Compound	Symmetry	measured	Method	Remark	Formation energy [eV/atom]
CuAu₂AsSe₄	I-42m	-	MACE-MPA-0 (machine-learned potential)	-	-0.02
MgRh₂CuB	P4/mmm	-	DFT (PBEsol)	-	-0.34
BaY₂O₄	Fd-3m	-	r2SCAN+D3(BJ)-ATM	-	-3.60
WPt₂Ni	Pmmm	-	DFT-LDA	-	-0.26
CoSn₂	I4/mcm	-	HSE06 hybrid DFT	doubtful: it includes the strain energy of another functional's geometry	0.17
La₂GaZn₂Ge	P-6m2	-	HSE06 hybrid DFT	doubtful: it includes the strain energy of another functional's geometry	-0.66
WMoGeSi₃	Amm2	-	r2SCAN+SOC	-	-0.26
C₉Si	R3m	-	HSE06 hybrid DFT	-	0.31
Cu₂AuBiSe₄	I-42m	-	HSE06 hybrid DFT	-	-0.14
Ta₃ZrW₂	P4/mmm	-	PET-OMat-S (machine-learned potential)	-	0.00
Sn₃Pt₂S₈Se₂	P3m1	-	optPBE-vdW	-	-0.45
LaYSeP	R3m	-	DFT-LDA	-	-1.90
Pd₂In₃	P-3m1	formation enthalpy = -0.5726 eV/atom (powder, 320 K, liquid-tin solution calorimetry)	N12	-	-0.46
Ga4Se3S	P63mc	-	HSE06+D3(BJ)	-	-0.71
wolframite InNbO₄	-	-	WC	doubtful: it includes the strain energy of another functional's geometry	-2.41
Sn₄SiGe₃	R3m	-	MACE-MPA-0 (machine-learned potential)	-	0.09
InGa₆As₇	R3m	-	r2SCAN meta-GGA	-	-0.43
Ni₂Co₃	R-3m	-	r2SCAN meta-GGA	-	0.00
TiB₃N₄	Pm	-	DFT (PBEsol)	-	-1.06
MgGeZn₂SO₃	Pmm2	-	r2SCAN meta-GGA	-	-1.45
Al₂Ir	C2/m	-	PET-OMat-S (machine-learned potential)	-	-0.56
AlAuOSe	Cmme	-	HSE06 hybrid DFT	-	-0.95
KGaC₂O₆	R-3	-	DFT (PBEsol)	-	-1.72
Rh₂CoNi	C2/m	-	SevenNet-l3i5 (machine-learned potential)	-	0.11